hybrid DFT (HSE06) run on CaMgCo2F8 (Cmmm) finished: calculated band gap = 5.14 eV
hybrid DFT (HSE06) run on BiCrO4 (Fddd) finished: calculated band gap = 1.51 eV
hybrid DFT (HSE06) run on orthorhombic barium gallium nitride (Ba₅Ga₂N₄) (Cmce, #64) finished: calculated band gap = 0.00 eV
hybrid DFT (HSE06) run on cubic lanthanum bismuth oxide (La₃Bi₅O₁₂) (I4̄3m, #217) finished: calculated band gap = 3.91 eV
hybrid DFT (HSE06) run on GdVO4 (P4/nbm) finished: calculated band gap = 3.82 eV
r2SCAN+rVV10 run on orthorhombic Nd(HSeO₃)(SeO₃)·2H₂O (P2₁2₁2₁, #19) (remark: 4f levels left out) finished: calculated band gap = 5.09 eV
DFT (r2SCAN) run on monoclinic lithium cerium thulium selenide (Li₂CeTmSe₄) (P2/m, #10) (remark: 4f levels left out) finished: calculated band gap = 0.66 eV
hybrid DFT (HSE06) run on hexagonal MoW₃Te₆Se₂ (P6̄m2, #187) finished: calculated band gap = 0.33 eV
r2SCAN+rVV10 run on monoclinic C₁₂H₈CuN₁₀ (P2₁/c, #14) finished: calculated band gap = 1.75 eV
DFT (r2SCAN) run on monoclinic intermetallic Zr₂ZnGa (P2₁/m, #11) finished: calculated band gap = 0.00 eV
hybrid DFT (HSE06) run on hexagonal holmium manganese oxide (HoMnO₃) (P6₃cm, #185) (remark: 4f levels left out) finished: calculated band gap = 2.62 eV; vs observed: optical gap = 1.35 eV (powder, absorption edge)
hybrid DFT (HSE06) run on C30H36S4 (P-1) finished: calculated band gap = 2.19 eV
DFT (r2SCAN) run on trigonal zinc iridium fluoride (ZnIrF₆) (P3̄1c, #163) finished: calculated band gap = 0.52 eV
hybrid DFT (HSE06) run on cubic InRa₂SbO₆ (Fm3̄m, #225) finished: calculated band gap = 2.18 eV
hybrid DFT (HSE06) run on cubic copper vanadium sulfide (CuV₄S₈) (F4̄3m, #216) finished: calculated band gap = 0.00 eV
hybrid DFT (HSE06) run on monoclinic La₆P₂TeS₃ (C2/m, #12) finished: calculated band gap = 0.00 eV
hybrid DFT (HSE06) run on Rb2SnF8 (C2/m) finished: calculated band gap = 6.05 eV
hybrid DFT (HSE06) run on hexagonal La₃TcO₉B (P6₃, #173) finished: calculated band gap = 2.48 eV
DFT (r2SCAN) run on tetragonal intermetallic Y₁₂Fe₃In₂ (I4/mmm, #139) finished: calculated band gap = 0.00 eV
hybrid DFT (HSE06) run on triclinic Ni₄CuLa₅Sr₅O₂₀ (P1, #1) finished: calculated band gap = 0.58 eV
hybrid DFT (HSE06) run on tetragonal Rh₂Ca₂GeSi (P4mm, #99) finished: calculated band gap = 0.00 eV
DFT (r2SCAN) run on monoclinic KB₃SeO₇ (P2₁/c, #14) finished: calculated band gap = 4.98 eV
hybrid DFT (HSE06) run on orthorhombic indium hafnium oxide (In₂HfO₅) (Pnma, #62) finished: calculated band gap = 3.12 eV
hybrid DFT (HSE06) run on hexagonal sodium calcium indium phosphide (Na₃Ca₃InP₄) (P6₃mc, #186) finished: calculated band gap = 1.66 eV
r2SCAN+rVV10 run on TlAuUS3 (Cmcm) finished: calculated band gap = 0.70 eV
hybrid DFT (HSE06) run on rhombohedral CeNiB₂O₆ (R3̄, #148) finished: calculated band gap = 2.96 eV
hybrid DFT (HSE06) run on TlHSO4 (P21/m) finished: calculated band gap = 5.86 eV
r2SCAN+rVV10 run on Rb3Ac2BiS6 (C2/m) finished: calculated band gap = 3.25 eV
hybrid DFT (HSE06) run on monoclinic Gd₅As₂O₁₀Br (C2/m, #12) finished: calculated band gap = 4.30 eV
hybrid DFT (HSE06) run on orthorhombic zinc chromium tin selenide (ZnCrSnSe₄) (Imma, #74) finished: calculated band gap = 0.00 eV
hybrid DFT (HSE06) run on Cs2NpTe3 (Cmcm) finished: calculated band gap = 0.51 eV
DFT (r2SCAN) run on orthorhombic intermetallic SrInGa₃ (Cmcm, #63) finished: calculated band gap = 0.00 eV